Calculated properties

orthorhombic AgCNS [Pnnm], Mo substituting for Ag, 1 in 8 by r2SCAN => calculated largest spacing between adjacent energy levels near the Fermi level 0.830 eV, calculated E_LUMO − E_HOMO 0.830 eV [lab value: AgCNS (C2/c): band gap 3.4 eV (powder, nanostructure, diffuse reflectance)]
La2AgAl7 [P-4m2], neutral Al vacancy (site 3 of 5), 40-atom cell by r2SCAN => mean outward displacement of first-shell atoms from the defect site -0.254 Å, maximum atomic displacement in the host lattice 0.254 Å
Au3 Ni1 [I4/mmm, #139] by PBEsol+SOC => average DOS within approximately ±0.4 eV of the Fermi level 0.776 states/eV per atom
Fe1 Sc1 Si2 Zr1 [C2/m, #12] by MS0 => average DOS within approximately ±0.4 eV of the Fermi level 0.586 states/eV per atom
LaPd7 [Fm-3m], neutral La vacancy, 32-atom cell, Pd-rich by r²SCAN+SOC (remark: doubtful: it includes the strain energy of another functional's geometry) => energy of formation 1.35 eV
Se2 Te1 [C2, #5], two-dimensional crystal, 3-layer stack by SCAN+rVV10 => cleavage energy E_cl 0.36 J/m2
SiGe [Pmmn], Bi substituting for Si, 1 in 16 by HSE06 => calculated largest spacing between adjacent energy levels near the Fermi level 0.507 eV, calculated E_LUMO − E_HOMO 0.000 eV [lab value: Si0.5Ge0.5 (alloy, amorphous): optical gap 1.45 eV (film, hydrogenated a-Si,Ge:H, about 50 at.% Ge, glow discharge, Tauc plot)]
Cu6 Ga1 Zn1 [P-6m2, #187], gold on the copper site (Au_Cu) (site 1 of 2), 1 out of 18 by r²SCAN+SOC => average DOS within approximately ±0.4 eV of the Fermi level 0.281 states/eV per atom